First-principles data

[PBE] trigonal Al₂NP [P3m1], +2% biaxial strain parallel to (112̄0): cell parameter a = 3.527 Å, unit cell dimension c = 5.908 Å, crystal density = 2.628 g/cm3, average nearest-neighbour interatomic distance = 2.048 Å, smallest first-neighbour distance of aluminum = 1.926 Å, first-shell Al bond distance (max.) = 2.128 Å
[MACE-MPA-0 (machine-learned potential)] Co4SiGe3 [R3], +1% biaxial strain in the (0001) plane: elastic strain energy = 2.587 meV per atom, average in-plane normal stress (+ tensile, − compressive) = 3.404 GPa
[PBEsol] orthorhombic SiO₂ [Pna2₁]: average volume per atom = 15.2 Å3/atom; vs expt.: SiO2 (P3121): volume 12.58 Å³/atom (diffraction)
[rSCAN] GaAlAsSb [P3m1] (remark: without LO-TO splitting): ω_max(Γ) = 360 cm-1
[PBEsol] TiNbCo4 [F-43m], +3.6% biaxial strain in the (111) plane: DOS near E_F (about ±0.2 eV) = 1.502 states/eV per atom, electron spin polarization in an energy window around E_F = -19.87 %, largest atomic spin magnetic moment = 0.785 μB, average in-plane normal stress (+ tensile, − compressive) = 13.60 GPa
[PET-MAD-S 1.6+D3(BJ) (machine-learned potential)] trigonal InGa₃Se₃S [P3m1]: elastic constant C44 = 10.42 GPa
[r²SCAN] orthorhombic Mn₄InAlB₄ [Cmmm]: DOS near E_F (about ±0.2 eV) = 0.396 states/eV per atom, electron spin polarization in an energy window around E_F = -54.24 %, largest atomic spin magnetic moment = 2.827 μB
[LDA] trigonal Sn₆C₅Ge [P3m1]: ΔH_f = 0.84 eV per atom
[GFN1-xTB (tight binding)] anti-CdI2-type Ti₂O [P3̄m1], at a pressure of 6 GPa: DOS near E_F (about ±0.2 eV) = 1.892 states/eV per atom, average electron speed at the Fermi level = 0.834 10⁵ m/s
[MACE-MPA-0 (machine-learned potential)] orthorhombic Ta₂W₂Mo [Fmm2], -2.4% axial strain along [001] at fixed cross-section: elastic strain energy = 13.21 meV per atom, axial stress under uniaxial loading (tensile positive) = -10.90 GPa
[r²SCAN] ZrTeSe [P3m1]: DOS near E_F (about ±0.2 eV) = 0.187 states/eV per atom, average electron speed at the Fermi level = 4.060 10⁵ m/s
[PBEsol] orthorhombic WO₂ [Cmcm]: DOS near E_F (about ±0.4 eV) = 0.772 states/eV per atom
[rev-vdW-DF2] orthorhombic WMo₃Te₈ [Imm2]: average volume per atom = 25.4 Å3/atom
[PBEsol] monoclinic Li₃CuC₂O₆ [C2/m], at a pressure of 12 GPa (remark: doubtful): hole effective mass m_h* harmonically averaged over directions = 1.945 m_0
[MACE-MPA-0 (machine-learned potential)] rhombohedral Sn₅C₄Ge [R3m], at a pressure of 15 GPa: average volume per atom = 16.6 Å3/atom
[optB86b-vdW] HfPtS₂Te₂, two-dimensional (2D) nanosheet, uniaxial ΔL/L_0 = +1% along the in-plane direction orthogonal to a shortest lattice vector: computed energy band gap = 0.00 eV
[r²SCAN] trigonal Cr₅P₄I₄ [P3m1], +3% biaxial strain parallel to (0001): net magnetization = 1.07 μ_B/atom
[LDA] AgBiPCl, sheet, -1% biaxial strain in its plane: softest optical mode frequency at q = 0 (negative if unstable) = 52.88 cm-1
[PBE] tetragonal Zr₂Ag [I4/mmm], +2% axial strain along [100] at fixed cross-section: DOS near E_F (about ±0.2 eV) = 0.617 states/eV per atom, average electron speed at the Fermi level = 4.005 10⁵ m/s, elastic strain energy = 3.771 meV per atom, axial stress under uniaxial loading (tensile positive) = 2.921 GPa
[PBEsol] cubic TiCoPdSn [F4̄3m], at a pressure of 15 GPa: average volume per atom = 13.9 Å3/atom
[PBEsol] orthorhombic Ca₂LaTaO₆ [Pmm2], fixed Pb₂LaTaO₆ cell: average nearest-neighbour interatomic distance = 2.049 Å, average distance from the Ca site to its 6 nearest neighbors = 2.506 Å
[r2SCAN+rVV10] orthorhombic H₂SeO₄ [P2₁2₁2₁], -0.5% [010] uniaxial strain (remark: doubtful): hole effective mass m_h* harmonically averaged over directions = 4.468 m_0
[rev-vdW-DF2] trigonal Au₇Ag₃Sn₂Bi₃ [P3m1]: DOS near E_F (about ±0.4 eV) = 0.359 states/eV per atom
[SevenNet-0 (machine-learned potential)] tetragonal MoAs [I4₁md]: average volume per atom = 16.4 Å3/atom